Calculated properties

Calculations on orthorhombic GaAlB₂P₄ (Amm2, No. 38) (at the lattice parameters of GaAlB₂As₄) with DFT-HSE06 yield a theoretical minimum direct band gap of 1.803 eV.
Calculations on tetragonal CaTiPt₂Ge (I4̄m2, No. 119) with DFT-PBEsol yield an enthalpy of formation of -0.84 eV/atom.
With DFT-HSE06, we obtain for orthorhombic Sr₂AgCd (Amm2, No. 38) a bulk modulus B of 24 GPa.
Calculations on Al4TeSeS2 (R3m) with rVV10 yield a hole effective mass m_h* harmonically averaged over directions of 0.315 m₀, a Hill-averaged shear modulus G_H of 17.23 GPa, a Hill-averaged Young's modulus of 43.78 GPa, a C11 of 91.00 GPa and a C12 of 24.95 GPa.
Calculations on rhombohedral Sr₂CoCu (R3m, No. 160) with DFT-PBEsol yield a lowest optical phonon frequency at Γ (imaginary shown as negative) of 75.43 cm-1.
Calculations on wurtzite AlAs (P6₃mc, No. 186) (-3.6% [0001] uniaxial strain) with SG4 yield an average volume per atom of 22.3 Å³/atom. In the lab, unstrained AlAs (F-43m) shows a volume of 22.67 Å³/atom (diffraction).
With r²SCAN+D3(BJ), we obtain for LaYO2H2 (P-4m2) (2 + 2 superlattice) an orientationally averaged electronic relative permittivity ε_r,∞ of 4.497, a directionally averaged long-wavelength refractive index of 2.121 and an optical anisotropy Δn (n_e − n_o) of 0.007.
Calculations on trigonal ScPbIO₆ (P312, No. 149) with mBJ yield a CBM effective mass of 0.96 m₀.
Calculations on antiperovskite Ni₃ZnC ((001) plane strained biaxially by +1.6%) with DFT-r2SCAN yield an average volume per atom of 10.6 Å³/atom.
Calculations on Cu2CdSiSeTe3 (Cm) (-1% uniaxial strain along [100]) with DFT-PBEsol yield an average volume per atom of 25.8 Å³/atom.
Calculations on Ti2WNbC4 (P4mm) with DFT-r2SCAN yield a theoretical electronic band gap of 0.00 eV.
Calculations on Sn2PbO6 (Cm) with DFT-PBEsol yield an enthalpy of formation of -1.40 eV/atom.